Calculated properties

Q: What does DFT (PBE) give for Zn2STe (space group P-4m2) (-2.25% biaxial strain in the (110) plane, other dimensions held)?
A: The direction-averaged hole mass mh (harmonic mean) is 0.240 m0, the strain-induced change in total energy is 10.16 meV per atom and the average in-plane stress (σxx + σyy)/2 (tensile > 0) is -2.914 GPa.

Q: What does rev-vdW-DF2 give for GaBNAs (space group P3m1)?
A: The V/N is 14 Å³ per atom.

Q: What does SevenNet-l3i5 (machine-learned potential) give for Bi1 Nb1 O5 (space group No. 9)?
A: The G_Hill is 46.93 GPa, the isotropic Young's modulus in the Voigt–Reuss–Hill (VRH) scheme is 119.0 GPa, the Hill-averaged Poisson ratio is 0.268, the longitudinal wave velocity of the polycrystalline aggregate is 4.707 km/s, the speed of sound (shear waves, polycrystal) is 2.649 km/s and the elastic-constant Debye temperature TD is 368.1 K.

Q: What does DFT (PBEsol) give for rammelsbergite (NiAs2) (space group Pnnm)?
A: The lattice parameter a is 4.733 angstrom, the length of lattice vector b is 5.760 angstrom, the c-axis length is 3.534 angstrom, the mass density is 7.188 g/cm^3, the ⟨dNN⟩ is 2.333 angstrom and the shortest center-to-vertex distance in the Ni coordination polyhedron is 2.333 angstrom.
Experimentally, it has a = 4.79 Å (oP6, on the paper's own axes) and a density of 7.091 g/cm³ (rammelsbergite, calculated from cell, X-ray).

Q: What does SevenNet-0 (machine-learned potential) give for MgFe2O4 (space group I41/amd) (+0.8% biaxial strain in the (100) plane)?
A: The V/N is 11 Å³ per atom.
In experiments on unstrained MgFe2O4 (P4122), the volume is 9.98 Å³/atom (diffraction).

Task: estimate the rSCAN result for Co2 Ni1 Pd1 (space group No. 11).
Answer: density of electronic states g(E) within roughly 0.2 eV on either side of the Fermi level 0.769 states/eV per atom, spin polarization ratio near the Fermi energy -64.91 % and maximum local spin moment 1.939 μ_B

Q: What does CHGNet 0.3.0 (machine-learned potential) give for ordered In₁.₅Ga₀.₅O₃ (space group No. 146)?
A: The V/N is 12 Å³ per atom.

Task: estimate the DFT (r2SCAN) result for a 2D sheet of Mg1 S2 Sn1 (uniaxial strain of +4% parallel to the shortest primitive vector, no Poisson relaxation).
Answer: ⟨dNN⟩ 2.495 angstrom, out-of-plane distance between the outermost atoms 4.607 angstrom, shortest center-to-vertex distance in the Mg coordination polyhedron 2.353 angstrom and d_max from Mg to its first coordination shell 2.360 angstrom

Q: What does DFT (PBEsol) give for ordered Rb₀.₄K₀.₆Cl (space group No. 12) ((010) biaxial strain, ε∥ = +2.4%, ε⊥ = 0)?
A: The ⟨dNN⟩ is 3.279 angstrom, the shortest center-to-vertex distance in the Rb coordination polyhedron is 3.340 angstrom and the d_max from Rb to its first coordination shell is 3.444 angstrom.

Q: What does BLYP give for In1 N3 Sc1 Y1 (space group No. 44)?
A: The electron band mass is 0.42 m0.

Q: What does MACE-MPA-0 (machine-learned potential) give for CaGaAlTe4 (space group I222)?
A: The formation energy is -0.7 eV atom⁻¹.

Task: estimate the PBE+D3(BJ) result for Mo1 Re1 S2 Se2 (space group No. 187).
Answer: formation energy -0.6 eV atom⁻¹